First-principles data

When a free-standing 2D crystal of tin monoxide (space group Pmn21) (4-layer) is calculated with optB88-vdW, the ionization potential (IP) is 5.1 eV. As measured, SnO (P4/nmm) has an ionisation energy of 4.65 eV (film, p-type, measured in air, photoelectron spectroscopy in air).

We ran DFT-PBEsol on the (110) surface of Ti2CuAl (space group Pmmm) (9.3 Å film) (remark: doubtful: it includes the strain energy of another functional's geometry) and found that its surface energy γ is 1.9 J/m2.

We ran DFT-PBE on the Zr3MoN4(11-20) surface (space group P-6m2) (film 6.2 angstroms in thickness) and found that its near-Fermi-level density of states (DOS, window half-width ≈ 0.2 eV) is 0.593 states/eV per atom.

When N on the O site (site 6 of 8) in Hf2ZrTiO8 (space group Pmm2) (N doping level: 12.5%) is calculated with DFT-PBE (remark: doubtful), the maximum site-projected spin moment is 0.500 μB.

When a free-standing 2D crystal of WMoO6 (space group Pmn21) (number of layers: 1) is calculated with HSE06@PBE (remark: doubtful), the ionization potential (IP) is 9.9 eV.

We ran PET-OMat-S (machine-learned potential) on the CaMn2Pb2(100) surface (space group I4/mmm) (film 6.8 angstroms in thickness) (remark: not the ground state) and found that its surface energy γ is 0.7 J/m2.

We ran PBE+D3(BJ) on Te substituting for I (site 2 of 2) in β-BiI (space group C2/m) (1 in 12) and found that its substitutional energy is 1.2 eV.

We ran PET-MAD-S 1.6+D3(BJ) (machine-learned potential) on wurtzite CdTe (space group P63mc) and found that its atomic volume is 35 A^3/atom. Measurements on CdTe (F-43m) find a volume of 34.01 Å³/atom (diffraction).